Fe7Co (space group Im-3m, #229) by WC => theoretical energy band gap 0.00 eV
La2Au4AgIn (space group R-3m, #166) by MACE-MPA-0 (machine-learned potential) (remark: doubtful: it relaxed to a cell whose proportions differ from the given one's by over 8%) => minimum optical phonon frequency ω_min at the Γ point (imaginary modes negative) 22.54 cm⁻¹
WMo2 (space group P-3m1, #164), +0.5% biaxial strain in the (0001) plane by r2SCAN => minimum optical phonon frequency ω_min at the Γ point (imaginary modes negative) 179.0 cm⁻¹
Ba2ZrTiO6 (space group P4/mmm, #123), -3% biaxial strain in the (001) plane by LDA => theoretical direct band gap 1.953 eV
Li2MgSb2O7 (space group I4/mmm, #139), at 6 GPa by PET-OMAD-S+D3(BJ) (machine-learned potential) => V/N 10.5 Å³ per atom
InGaAl2P4 (space group Cm, #8) by PBEsol (remark: doubtful) => electron effective mass 0.34 m₀
Zr3Ge2SiN8 (space group Pm, #6) by r2SCAN => theoretical energy band gap 2.43 eV
Ga2AlSb3 (space group I-4m2), -2% biaxial strain in the (001) plane by PBEsol => minimum optical phonon frequency ω_min at the Γ point (imaginary modes negative) 47.90 cm⁻¹
TiGeSi2N4O2 (space group P1, #1) by LDA (remark: doubtful) => electron effective mass 1.34 m₀
Ba2TiSnO6 (space group P4/mmm, #123), +1% biaxial strain in the (100) plane by rigid-ion Morse (force field) => V/N 13.6 Å³ per atom
InHgO (space group P4/mmm, #123) by PBEsol => theoretical energy band gap 0.00 eV
AlSi2O6 (space group C222) by revPBE (remark: doubtful: it includes the strain energy of another functional's geometry) => ΔEf -2.32 eV per atom
Cd2TiSiO6 (space group Fm-3m, #225), on the lattice of Ca2TiSiO6 by r2SCAN => average nearest-neighbor distance 1.958 Å, mean bond length between the Cd site and its 12 nearest neighbours 2.622 Å
CoAl3 (space group P-6m2, #187) by PET-OMat-S (machine-learned potential) => V/N 14.4 Å³ per atom
β-FeB, +1.6% biaxial strain in the (001) plane by PET-OMat-S (machine-learned potential) => strain energy 5.529 meV per atom, half-trace of the in-plane stress tensor (compression negative) 6.817 GPa
Cu2TlTe2 (space group I4/mmm, #139), +1% biaxial strain in the (001) plane, other dimensions held by LDA => average DOS within approximately ±0.2 eV of the Fermi level 0.359 states/eV per atom
δ-TiH2 (space group Fm-3m) by SevenNet-0 (machine-learned potential) => V/N 7.2 Å³ per atom; vs experiment: volume 7.25 Å³/atom (diffraction)
zinc-blende BP (space group F-43m), -3% uniaxial strain along [110] by PBE (remark: without LO-TO splitting) => top zone-centre optical mode 833 cm⁻¹; vs experiment: unstrained BP (zinc blende, F-43m): highest zone-centre phonon 794 cm⁻¹ (300 K, Raman scattering)
Hg4S2SeTe (space group P3m1, #156), P3m1 order with 40% unlike pairs by PBEsol => theoretical energy band gap 0.00 eV
W2TiSi3 (space group Cm) by WC (remark: doubtful: it includes the strain energy of another functional's geometry) => ΔEf -0.36 eV per atom
BaSrTi2O6 (space group Pmm2), +2.25% uniaxial strain along [100] by vdW-DF-cx (remark: doubtful) => hole effective mass (harmonic mean over directions) 1.148 m₀
hexagonal TiB2, -3% biaxial strain in the (11-20) plane, other dimensions held by PBEsol (remark: without LO-TO splitting) => top zone-centre optical mode 989 cm⁻¹
HfTi2N3 (space group P2/m) by PBE => ΔEf -1.72 eV per atom
LiInBr2I2 (space group P2/m) by MACE-MPA-0+D3(BJ) (machine-learned potential) => V/N 30.3 Å³ per atom